With DFT-r2SCAN, we obtain for Lu2TiO5 (space group C2/c) an energy of formation of -3.63 eV per atom.
With DFT (LDA), we obtain for AcZn2GeSi (space group I4mm) an energy of formation of -0.44 eV per atom.
With DFT-r2SCAN, we obtain for the potassium gadolinium sulfide KGdS2 (space group R-3m) an energy of formation of -2.15 eV per atom.
With r²SCAN+U, we obtain for the calcium cobalt manganese oxide CaCoMnO5 (space group P-1) an energy of formation of -1.97 eV per atom.
With r²SCAN+rVV10, we obtain for CoAlSb2Se6 (space group P21/m) an energy of formation of -0.47 eV per atom.
With DFT-r2SCAN, we obtain for KNbO3 (space group Amm2) an energy of formation of -2.78 eV per atom. Measurements on it find a formation enthalpy of -1336 kJ/mol (orthorhombic perovskite, powder, 298 K, oxide melt solution calorimetry with thermochemical cycle).
With DFT-r2SCAN, we obtain for hafnium molybdate (space group P-3m1) an energy of formation of -2.55 eV per atom.
With DFT-r2SCAN, we obtain for the europium lutetium silver sulfide EuLuAgS3 (space group C2/m) an energy of formation of -1.82 eV per atom.
Calculations on Cs2TlF5 (space group Cmcm) with DFT-r2SCAN yield an energy of formation of -2.55 eV per atom.
With DFT-HSE06, we obtain for the barium molybdenum oxide Ba3MoO6 (space group R-3) an energy of formation of -2.57 eV per atom.
With DFT-r2SCAN, we obtain for the potassium nickel tin arsenide K2NiSn3As4 (space group P-3m1) an energy of formation of -0.35 eV per atom.
Calculations on RbSmTe2 (space group R-3m) with DFT-PBEsol yield an energy of formation of -1.38 eV per atom.
Calculations on the sodium yttrium indium sulfide NaY2InS4 (space group P2/m) with HSEsol yield an energy of formation of -1.80 eV per atom.
Calculations on the rubidium copper fluoride RbCuF6 (space group R-3m) with DFT-r2SCAN yield an energy of formation of -1.63 eV per atom.
With DFT-r2SCAN, we obtain for the lead beryllium oxide PbBe3O4 (space group P-62c) an energy of formation of -2.43 eV per atom.
Calculations on the rubidium manganese fluoride RbMnF4 (space group C2/c) with DFT-r2SCAN yield an energy of formation of -3.00 eV per atom.
With r²SCAN+rVV10, we obtain for RbCaBi (space group P4/nmm) an energy of formation of -0.88 eV per atom.
With DFT-HSE06, we obtain for La(CN2)F (space group Cmcm) an energy of formation of -1.77 eV per atom.
Calculations on Sc3NiPt2Al3 (space group P-62m) with DFT-r2SCAN yield an energy of formation of -1.03 eV per atom.
Calculations on the titanium iridium phosphide TiIrP (space group P63mc) with DFT-r2SCAN yield an energy of formation of -0.92 eV per atom.
With DFT-r2SCAN, we obtain for caesium telluride (space group P42/mnm) an energy of formation of -1.12 eV per atom. Measurements on Cs2Te (Pnma) find a formation enthalpy of -363 kJ/mol (at 298.15 K, by solution calorimetry).
Calculations on strontium dihydride (space group Fm-3m) with DFT-r2SCAN yield an energy of formation of -0.63 eV per atom. Experiment gives SrH2 (Pnma) a formation enthalpy of -0.622 eV/atom (298 K).
Calculations on the thallium silver sulfide TlAg3S2 (space group P-3m1) with DFT-PBE yield an energy of formation of -0.14 eV per atom. Measurements on TlAg3S2 (phase not stated) find a formation enthalpy of -118 kJ/mol, or -0.2038 eV/atom (298 K, EMF).
With DFT-r2SCAN, we obtain for BaAgBi (space group P63/mmc) an energy of formation of -0.80 eV per atom.
Calculations on chromium monosilicide (space group P213) with DFT-r2SCAN yield an energy of formation of -0.17 eV per atom. As measured, it has a formation enthalpy of -53.3 kJ/mol, or -0.276 eV/atom (298 K, Knudsen effusion mass spectrometry).
With DFT-r2SCAN, we obtain for intermetallic GdMg6Pt3 (space group P63/m) an energy of formation of -0.73 eV per atom.
Calculations on MnGe (space group P63/mmc) with DFT-r2SCAN yield an energy of formation of -0.12 eV per atom.
Calculations on Se3I2Br2 (space group P-1) with r²SCAN+rVV10 yield an energy of formation of -0.02 eV per atom.
With r²SCAN+rVV10, we obtain for KSi2O4Br (space group C2/m) an energy of formation of -2.72 eV per atom.
With DFT-r2SCAN, we obtain for KCeIO6 (space group P312) (no spin) an energy of formation of -1.68 eV per atom.
With DFT-r2SCAN, we obtain for K2CoO3 (space group Cmcm) an energy of formation of -1.47 eV per atom.
Calculations on Heusler CuAuZn2 with DFT-r2SCAN yield an energy of formation of -0.16 eV per atom.